Computed values

Within SevenNet-0 (machine-learned potential), Zn5S2SeTe2 (Cm) (+1% biaxial strain in the (001) plane) is found to have a lowest zone-center optical phonon frequency (negative if imaginary) of 43.85 1/cm.
CaBeZnTe3 (P3m1) was studied in DFT (PBEsol), where its orientationally averaged effective hole mass (harmonic average) equals 0.438 m_e.
MgTe (No. 160) was studied in r²SCAN+rVV10, where its atomic volume equals 33.4 Å^3/atom. As measured, MgTe (P63mc) has a volume of 32.42 Å³/atom (diffraction).
CaBaS2 (No. 166) (under biaxial strain of +0.8% in the (0001) plane) was studied in LAK, where its calculated E_gap equals 2.73 eV.
WZr3O8 (No. 1) was studied in DFT (PBEsol) (remark: doubtful: the cell and its end members may not have kept one structure), where its excess enthalpy over a mechanical mixture of P21/c ZrO2 and P21/c WO2 equals 65.14 meV per atom.
Ca4P2ClI (No. 166) was studied in r²SCAN+D3(BJ)-ATM, where its low-frequency dielectric constant equals 11.8.
Zn4Cd2Se4STe (No. 1) was studied in DFT (PBEsol) (remark: doubtful), where its low-frequency dielectric constant equals 10.5.
Ga4AlP4As (Imm2) (+1.6% biaxial strain in the (010) plane) was studied in MACE-MPA-0 (machine-learned potential), where its atomic volume equals 21.8 Å^3/atom.